Simulation summary

At the DFT-r2SCAN level, ZrGa6 [Fm-3m, cubic] shows a volume of 18.6 Å³ per atom.

At the HSE06+D3 level, C28H10F8Se4 [P21/c, monoclinic] shows a volume of 12.1 Å³ per atom.

At the MACE-MPA-0 (machine-learned potential) level, ZrCu6Al [P4/mmm, tetragonal] shows a volume of 13.8 Å³ per atom.

According to DFT-r2SCAN, InGa4PAs4 [R3m, rhombohedral] (at 6 GPa) has a volume of 21.7 Å³ per atom.

At the DFT-PBEsol level, Rb2Ga2PbSn [P4mm] shows a volume of 32.5 Å³ per atom.

According to DFT-PBEsol, Cu2GeSe3 [Fdd2, orthorhombic] (at 4 GPa) has a volume of 20.2 Å³ per atom. Experimentally, Cu2GeSe3 (Cc) at ambient pressure has a volume of 21.48 Å³/atom (293 K, diffraction).

At the PET-OMat-S (machine-learned potential) level, Co5Ni3 [Cmmm] (+0.75% uniaxial strain along [100]) shows a volume of 10.8 Å³ per atom.

At the DFT-PBEsol level, Ti4Ru5Al [P4/mmm, tetragonal] shows a volume of 13.9 Å³ per atom.

At the DFT-HSE06 level, KYIn2Cl6 [R3] (R3 order with 60% unlike pairs) shows a volume of 34.5 Å³ per atom.

At the BEEF-vdW level, TiNi4Sn3 [I4/mmm, tetragonal] shows a volume of 15.7 Å³ per atom.

At the DFT-r2SCAN level, Zn7HgSe7Te [P3m1, trigonal] (under uniaxial strain of +2% in the [0001] direction) shows a volume of 24.5 Å³ per atom.

At the DFT-PBEsol level, Be8HfSc3 [Fmmm, orthorhombic] shows a volume of 13.3 Å³ per atom.